At the PBEsol+D3(BJ) level, wurtzite gallium arsenide (uniaxial strain ε = -2.4% along [1-100]) shows a volume of 22.2 Å³/atom. Experiment gives unstrained GaAs (F-43m) a volume of 22.59 Å³/atom (diffraction). At the PBEsol level, orthorhombic Ti2GeO6 (C222, No. 21) (uniaxially strained by +2.4% along [100], zero transverse strain) shows a mean distance to the nearest neighbour of 1.779 Å, a shortest distance from Ge to its first shell of neighbours of 1.751 Å and a longest distance from Ge to its first shell of neighbours of 1.751 Å. At the rVV10 level, tetragonal MoGeSi (I4mm, No. 107) shows an energy of formation of -0.16 eV/atom. According to rev-vdW-DF2, Pt2Mo-type Ni2V (Immm, No. 71) (uniaxial strain ε = -2% along [100]) has a density of states within about 0.2 eV of the Fermi level of 0.833 states/eV per atom and a mean Fermi velocity of 3.677 10⁵ m/s. At the PBE level, Pt4Ni2CuAgAl8 (Imm2) (+2% biaxial strain in the (001) plane) shows a volume of 14.3 Å³/atom. At the PBEsol level, rhombohedral AlBN2 (R3m, No. 160) shows a mean electronic relative permittivity of 4.904, a long-wavelength refractive index (mean over directions) of 2.215 and a birefringence (extraordinary less ordinary index) of -0.020. According to PBEsol+SOC, tetragonal ScP2S4I (P4/mmm, No. 123) has a calculated band gap of 0.00 eV. According to PBE, TaWMo2P4 (Cm) (+2% biaxial strain in the (100) plane) has a density of states within about 0.2 eV of the Fermi level of 0.541 states/eV per atom, an energy relative to the unstrained cell of 16.03 meV/atom and a mean in-plane stress, positive in tension of 8.368 GPa. According to PBEsol, a sheet of cadmium chloride (biaxial in-plane strain ε = +0.8%) (remark: without LO-TO splitting) has a top optical phonon of 231 cm-1. According to PBE, monoclinic Ni2Fe5 (C2/m, No. 12) (+2.4% (001) biaxial strain, out-of-plane dimension fixed) has a calculated band gap of 0.00 eV. At the PBE level, trigonal Ge3Si (P-3m1, No. 164) (uniaxial strain ε = -0.8% along [0001]) shows a mean transverse strain of 0.116 %. According to rev-vdW-DF2, trigonal WNbS3Se (P3m1, No. 156) has an energy of formation of -0.98 eV/atom.